Calculations on Ti4Si3Ge in P2/m (+0.8% uniaxial strain along [001]) with DFT (PBEsol) yield an atomic volume of 14.6 Å^3/atom.
Calculations on Al2Ga2SbAs3 in Fmm2 (at 3 GPa) with PET-MAD-S 1.6 (machine-learned potential) yield an atomic volume of 23.3 Å^3/atom.
Calculations on LaTaP2Cl2 in R-3m (at 4 GPa) with DFT (PBE) yield an atomic volume of 21.9 Å^3/atom.
Calculations on GaAlNP in R3m (at 2.5 GPa) with r2SCAN meta-GGA yield an atomic volume of 14.8 Å^3/atom.
With MACE-MPA-0 (machine-learned potential), we obtain for Ge3SiO8 in R-3 (-1.6% uniaxial strain along [1-100]) an atomic volume of 8.6 Å^3/atom.
Calculations on C3Si in P-4m2 (+1% biaxial strain in the (001) plane) with PET-OMAD-S (machine-learned potential) yield an atomic volume of 8.1 Å^3/atom.
Calculations on WMoO6 in Fm-3m (-2.4% biaxial strain in the (001) plane) with r2SCAN meta-GGA yield an atomic volume of 13.1 Å^3/atom.
With DFT (PBE), we obtain for β-tin Ge in I41/amd an atomic volume of 20.0 Å^3/atom. In experiments on Ge (Fd-3m), the volume is 22.63 Å³/atom (298 K, diffraction).
Calculations on indium(III) bromide in P-3m1 (at 12 GPa) with DFT (PBEsol) yield an atomic volume of 24.5 Å^3/atom. In experiments on InBr3 (C2/m) at ambient pressure, the volume is 30.33 Å³/atom (diffraction).
Calculations on Nb5HfCN5 in P3m1 (at 12 GPa) with r2SCAN meta-GGA yield an atomic volume of 10.6 Å^3/atom.
With RPBE, we obtain for Al2NiTa in I4/mmm (at 4.5 GPa) an atomic volume of 14.6 Å^3/atom.
Calculations on ScB4N5 in R3m with SevenNet-0 (machine-learned potential) yield an atomic volume of 7.1 Å^3/atom.